{"formula": "Mo2 Nb1 Si6", "sg": "C222", "case": "neutral Nb on the Mo site, relative to the pure elements, supercell of 36 atoms", "xc": "GGA-PBEsol", "defect formation enthalpy ΔHf [eV]": -0.2}
{"formula": "Mg4Rh2Ag3", "sg": "P-3m1", "case": "neutral Mg-on-Rh antisite, 36-atom cell, from the pure elements", "xc": "TM", "remark": "doubtful: it includes the strain energy of another functional's geometry", "defect formation enthalpy ΔHf [eV]": 1.0}
{"formula": "Al1 Y3(111) surface", "sg": "Pm-3m", "case": "8.2 Å thick film", "xc": "SCAN+rVV10", "theoretical electronic band gap [eV]": 0.0}
{"formula": "Ge1 Ni1 Pd1", "sg": "P4/nmm", "case": "Sn atom occupying a Ge lattice site, on 1 of 8 sublattice sites", "xc": "WC", "remark": "doubtful: it includes the strain energy of another functional's geometry", "ΔE_sub [eV]": 0.7}
{"formula": "Bi2Se2Te", "sg": "R3m", "measured": "Bi2Se2Te (alloy, R-3m): band gap 0.25 eV (ARPES at 10-80 K)", "xc": "evGW0@PBEsol", "theoretical electronic band gap [eV]": 0.7}
{"formula": "AuCu5", "sg": "Cmmm", "case": "(100) surface, 7.3 Å film", "xc": "HSE06 hybrid DFT", "theoretical electronic band gap [eV]": 0.0}
{"formula": "NiI3", "sg": "R-3", "xc": "r2SCAN+D3(BJ)", "degree of spin polarisation around EF [%]": 87.76, "largest on-site spin moment [μ_B]": 0.987}
{"formula": "zinc blende MgSe", "case": "S atom occupying a Se lattice site, on 1 of 27 sublattice sites", "measured": "undoped MgSe (zinc blende, F-43m): band gap 4.05 eV (300 K)", "xc": "BEEF-vdW", "theoretical largest energy gap near the Fermi level [eV]": 2.680, "theoretical energy of the lowest unoccupied state relative to the highest occupied state [eV]": 2.680}
{"formula": "L12 PdCu3", "case": "Au atom occupying a Cu lattice site, 16.7% Au-doped", "xc": "DFT-LDA", "density of electronic states g(E) within roughly 0.4 eV on either side of the Fermi level [states/eV per atom]": 0.322}
{"formula": "Nb4 Ta3 Zr1", "sg": "P4/mmm", "case": "Hf atom occupying a Zr lattice site, on 1 of 4 sublattice sites", "xc": "r2SCAN meta-GGA", "density of electronic states g(E) within roughly 0.4 eV on either side of the Fermi level [states/eV per atom]": 1.428}
{"formula": "Ag2 Ge1 Hg1 Se2 Te2(110) surface", "sg": "Fmm2", "case": "6.1 Å thick film", "xc": "DFT-LDA", "remark": "doubtful: the cells may differ in a second way, such as a distortion that only some of them made, so their differences needn't come from the stated change", "electron affinity χ [eV]": 4.5}
{"formula": "Cr1 H6 Sc2(111) surface", "sg": "Fm-3m", "case": "7.5 Å thick film", "xc": "r2SCAN+rVV10", "electron affinity χ [eV]": 2.2}
{"formula": "Ir1 Sn1 Zr1", "sg": "P-62c", "case": "Au atom occupying an Ir lattice site (10-fold site), on 1 of 12 sublattice sites", "xc": "r2SCAN meta-GGA", "density of electronic states g(E) within roughly 0.4 eV on either side of the Fermi level [states/eV per atom]": 0.308}
{"formula": "Ag1 Br3(11-20) surface", "sg": "R-3m", "case": "8.4 Å thick film", "xc": "DFT-LDA", "electron affinity χ [eV]": 5.7}
{"formula": "Au1 Ni1 Pd2(10-10) surface", "sg": "R-3m", "case": "4.0 Å thick film", "xc": "GGA-PBEsol", "surface energy γ [J m-2]": 1.7}
{"formula": "Pd8 Pt1 Sn2", "case": "(001) slab, thickness: approx. 12 Å, indexing: ordered cell", "xc": "r2SCAN-L", "E_vac − EF [eV]": 4.7}
{"formula": "Fe3 Pd2 Rh1(100) surface", "sg": "Cmmm", "case": "7.5 Å thick film", "xc": "GGA-PBEsol", "mean NN distance [Å]": 2.558, "distance between the top and bottom atomic planes of the slab [Å]": 5.777, "separation of the closest pair of atoms [Å]": 2.488}
{"formula": "Mo1 N3 Ta2", "sg": "Pmc21", "case": "neutral missing N atom (next to 2 Mo and 3 Ta), relative to the pure elements, supercell of 24 atoms", "xc": "PET-OMAD-S (machine-learned potential)", "defect formation enthalpy ΔHf [eV]": 2.0}
{"formula": "ZrSnS2Se2", "sg": "C2/m", "xc": "HSE06+D3", "theoretical minimum vertical band gap [eV]": 1.362}
{"formula": "Ca1 F6 In1 V1", "sg": "P312", "case": "neutral interstitial F, supercell size: 27 atoms", "xc": "PBEsol+DMFT", "largest long-lived d-shell local moment in the paramagnetic state [μ_B]": 1.959, "largest instantaneous d-shell moment m_inst [μ_B]": 2.102}
{"formula": "ordered AlSiTe0.25Se0.75", "sg": "Pm", "xc": "HSE06 hybrid DFT", "theoretical electronic band gap [eV]": 1.8}
{"formula": "Ag1 Fe2 Pd8(100) surface", "sg": "C2/m", "case": "19.8 Å thick film", "xc": "HSE12", "theoretical electronic band gap [eV]": 0.0}
{"formula": "Fe2Ga2S5", "sg": "P-3m1", "case": "sheet, 1 layer", "xc": "rVV10", "remark": "not the ground state", "density of electronic states g(E) within roughly 0.2 eV on either side of the Fermi level [states/eV per atom]": 0.838, "degree of spin polarisation around EF [%]": -63.01, "largest on-site spin moment [μ_B]": 3.209}
{"formula": "Pd5Ag3", "sg": "Fmmm", "case": "(110) surface, 11.4 Å film", "xc": "r2SCAN meta-GGA", "mean NN distance [Å]": 2.755, "distance between the top and bottom atomic planes of the slab [Å]": 9.327, "separation of the closest pair of atoms [Å]": 2.718}
{"formula": "Ba1 Pd5", "sg": "P6/mmm", "case": "Zn atom occupying a Pd lattice site (8-fold site), on 1 of 30 sublattice sites", "xc": "GGA-PBEsol", "ΔE_sub [eV]": -0.9}
{"formula": "Al8 As1 Cd2 P5 Sb2 Se2", "sg": "Pm", "xc": "HSE06 hybrid DFT", "mean As–neighbor distance (4 nearest neighbors) [Å]": 2.481, "mean P–neighbor distance (4 nearest neighbors) [Å]": 2.413}
{"formula": "Ni2 O4 Si1", "sg": "Fd-3m", "case": "Mg atom occupying a Ni lattice site, on 1 of 8 sublattice sites", "xc": "GGA-PBEsol", "total magnetic moment per cell [μ_B]": 14, "largest on-site spin moment [μ_B]": 1.577}
{"formula": "eta-TiNi3", "sg": "P63/mmc", "xc": "r2SCAN meta-GGA", "density of electronic states g(E) within roughly 0.4 eV on either side of the Fermi level [states/eV per atom]": 0.270}
{"formula": "M-type GdTaO4", "sg": "C2/c", "case": "Eu atom occupying a Gd lattice site, on 1 of 4 sublattice sites", "xc": "GGA-PBEsol", "unit cell dimension a [Å]": 7.001, "b-axis lattice constant [Å]": 11.01, "c-axis length [Å]": 5.068, "mean dopant-site bond length (CN = 8) [Å]": 2.393, "per-atom volume change ΔV/V0 [%]": 0.170}
{"formula": "Ag2 Al9 Cu1 Ti3", "sg": "R3", "xc": "MACE-MPA-0 (machine-learned potential)", "E_f [eV per atom]": 0.0}
{"formula": "Cr8N", "sg": "P42/mnm", "case": "(100) surface, 12.4 Å film", "xc": "HSE06 hybrid DFT", "theoretical electronic band gap [eV]": 0.0}
{"formula": "As2 La2 S1 Sc4", "sg": "Cm", "xc": "r2SCAN meta-GGA", "compression modulus [GPa]": 57}